First-principles data

## monoclinic GaAuSe₂ in Cc, neutral Au-site vacancy (VAu), 32-atom supercell
HSE06 results
theoretical widest gap near the Fermi level: 1.929 eV
theoretical gap between filled and empty levels: 0.000 eV

## trigonal Zn₄HgCdS₆ in P3m1, neutral Zn-site vacancy (VZn) (site 3 of 4), 36-atom supercell
r²SCAN results
theoretical widest gap near the Fermi level: 1.512 eV
theoretical gap between filled and empty levels: 0.000 eV

## monoclinic ordered Ga₀.₅Al₀.₅P₀.₇₅Sb₀.₂₅ in Pm, Te dopant on a Sb site (TeSb), 1 out of 4
MN15-L results
theoretical widest gap near the Fermi level: 0.880 eV
theoretical gap between filled and empty levels: 0.000 eV

## tetragonal FeCuSe₂ in P4̄2m, Mg dopant on a Cu site (MgCu) (6-fold site), 1 out of 8
HSE06 results
remark: doubtful: a hybrid seldom loses a moment, so this one has probably kept a false state from its start
theoretical widest gap near the Fermi level: 1.191 eV
theoretical gap between filled and empty levels: 0.000 eV
net spin moment of the cell: 0.000 μB
largest spin moment on one atom: 3.635 μB

## Cd3HgSeTe3 in P1
r2SCAN+D4 results
theoretical widest gap near the Fermi level: 0.430 eV
theoretical gap between filled and empty levels: 0.430 eV

## SnS2 in R-3m
r2SCAN+rVV10 results
theoretical widest gap near the Fermi level: 1.676 eV
theoretical gap between filled and empty levels: 1.676 eV
observed: SnS2 (P-3m1): band gap 2.2 eV (298 K, direct)

## monoclinic Bi₂SrO₄ in C2/m, Se dopant on an O site (SeO) (site 2 of 4), 1 out of 16
r2SCAN+rVV10 results
theoretical widest gap near the Fermi level: 2.783 eV
theoretical gap between filled and empty levels: 2.783 eV

## cubic Mg₂Si in Fm3̄m, Sb dopant on a Si site (SbSi), 1 out of 16
r²SCAN results
theoretical widest gap near the Fermi level: 0.390 eV
theoretical gap between filled and empty levels: 0.000 eV
observed: undoped Mg2Si (Fm-3m): band gap 0.8 eV (approximate value)

## chalcopyrite AlAgSe₂
HSE06 results
theoretical widest gap near the Fermi level: 2.300 eV
theoretical gap between filled and empty levels: 2.300 eV
observed: band gap 2.5 eV

## tetragonal Ga₂Te₅ in I4/m
DD-r2SCANH results
theoretical widest gap near the Fermi level: 1.603 eV
theoretical gap between filled and empty levels: 1.603 eV
observed: Ga2Te5 (I4/m): smallest direct gap 1.36 eV (film, optical absorption corrected for scattering)

## monoclinic ZnBe₂Se₃ in Cc, S dopant on a Se site (SSe) (site 1 of 3), 1 out of 18
HSE06 results
theoretical widest gap near the Fermi level: 3.591 eV
theoretical gap between filled and empty levels: 3.591 eV

## orthorhombic ZnBe₃S₂Se₂ in Cmm2, Cl dopant on a S site (ClS), 1 out of 8
PBEsol results
theoretical widest gap near the Fermi level: 2.393 eV
theoretical gap between filled and empty levels: 0.000 eV

## tetragonal ordered Sc₀.₂₅Ga₀.₅Al₀.₂₅N in P4̄m2, neutral Ga-site vacancy (VGa), 32-atom supercell
DD-RSH-CAM results
remark: doubtful: a hybrid seldom loses a moment, so this one has probably kept a false state from its start
theoretical widest gap near the Fermi level: 1.688 eV
theoretical gap between filled and empty levels: 0.000 eV
net spin moment of the cell: 0.000 μB
largest spin moment on one atom: 0.000 μB

## tetragonal Zn₂Mg₂CsAs₃ in P4̄m2
DD-r2SCANH results
theoretical widest gap near the Fermi level: 1.909 eV
theoretical gap between filled and empty levels: 1.909 eV

## monoclinic ordered Rb₀.₅K₀.₅FeSe₂ in C2
TPSSh results
theoretical widest gap near the Fermi level: 1.618 eV
theoretical gap between filled and empty levels: 1.618 eV
largest spin moment on one atom: 3.443 μB

## cubic InRhZrMg in F4̄3m
r²SCAN results
theoretical widest gap near the Fermi level: 0.559 eV
theoretical gap between filled and empty levels: 0.559 eV

## Mg2CdZn2O5 in Imm2, Mn substituting for Zn (site 1 of 2), 1 in 10
HSE06 results
theoretical widest gap near the Fermi level: 1.812 eV
theoretical gap between filled and empty levels: 1.812 eV
net spin moment of the cell: 5 μB
largest spin moment on one atom: 4.248 μB

## monoclinic ordered Sc₀.₃₇₅Ga₀.₁₂₅Al₀.₅N in Cm, Sr dopant on a Sc site (SrSc) (site 1 of 3), 1 out of 6
vdW-DF-cx results
remark: doubtful
theoretical widest gap near the Fermi level: 1.631 eV

## AuInCr4S8 in F-43m, neutral In-on-Cr antisite, 28-atom cell
HSE06 results
theoretical widest gap near the Fermi level: 0.935 eV
theoretical gap between filled and empty levels: 0.935 eV
net spin moment of the cell: 21 μB
largest spin moment on one atom: 2.984 μB

## Sc2GaAl5N8 in Cm, neutral Al vacancy (site 3 of 4), 32-atom cell
PBEsol results
theoretical widest gap near the Fermi level: 2.281 eV
theoretical gap between filled and empty levels: 0.000 eV

## monoclinic GeSi₂ in P2/m
DD-RSH-CAM results
theoretical widest gap near the Fermi level: 0.977 eV
theoretical gap between filled and empty levels: 0.977 eV

## tetragonal SnHgCu₂Te₄ in I4̄2m, Ag dopant on a Cu site (AgCu), 1 out of 8
r2SCAN0+SOC results
theoretical widest gap near the Fermi level: 1.000 eV
theoretical gap between filled and empty levels: 1.000 eV

## tetragonal ordered Ga₀.₂₅Al₀.₇₅As in I4̄2m
M06-HF results
theoretical widest gap near the Fermi level: 5.801 eV
theoretical gap between filled and empty levels: 5.801 eV
observed: Ga0.25Al0.75As (alloy, F-43m): band gap 2.0 eV (300 K, indirect, Schottky barrier photoresponse)

## Cs2KIrO6 in Fm-3m, S substituting for O, 1 in 24
r2SCAN50 results
remark: doubtful
theoretical widest gap near the Fermi level: 2.542 eV

## LiCNS in Pnma
evGW0@r2SCAN results
theoretical widest gap near the Fermi level: 6.575 eV
theoretical gap between filled and empty levels: 6.575 eV

## tetragonal InTe in I4/mcm, Bi substituting for In (4-fold site), 1 in 16
r2SCANh results
remark: doubtful
theoretical widest gap near the Fermi level: 0.473 eV
theoretical gap between filled and empty levels: 0.473 eV
observed: undoped InTe (I4/mcm): band gap 0.22 eV (polycrystal, optical absorption)

## monoclinic ordered GaP₀.₃₇₅As₀.₅Sb₀.₁₂₅ in Pm
MGGAC results
theoretical widest gap near the Fermi level: 1.454 eV
theoretical gap between filled and empty levels: 1.454 eV

## orthorhombic ordered W₀.₂₅Mo₀.₇₅S₁.₅Se₀.₅ in Imm2
HSEsol results
theoretical widest gap near the Fermi level: 1.104 eV
theoretical gap between filled and empty levels: 1.104 eV

## scheelite VLuO₄, Pt dopant on a vanadium site (Pt_V), 1 out of 4
HSE06 results
remark: doubtful
theoretical widest gap near the Fermi level: 1.348 eV
observed: undoped VLuO4 (I41/amd): band gap 3.8 eV (single crystal)

## monoclinic Ta₃YN₆ in P2₁/m, P dopant on a N site (PN) (site 1 of 6), doped with 2.78% phosphorus
TASK results
theoretical widest gap near the Fermi level: 1.020 eV
theoretical gap between filled and empty levels: 1.020 eV

## monoclinic Al₅GaP₄As₂ in Cm, C dopant on a P site (CP) (site 1 of 4), doped with 8.33% carbon
r²SCAN results
theoretical widest gap near the Fermi level: 1.800 eV
theoretical gap between filled and empty levels: 0.000 eV

## monoclinic ordered Hg₀.₅Zn₀.₅Se₀.₂₅Te₀.₇₅ in Pm, Cl dopant on a Se site (ClSe) (site 1 of 2), 1 out of 4
r²SCAN results
remark: doubtful
theoretical widest gap near the Fermi level: 0.242 eV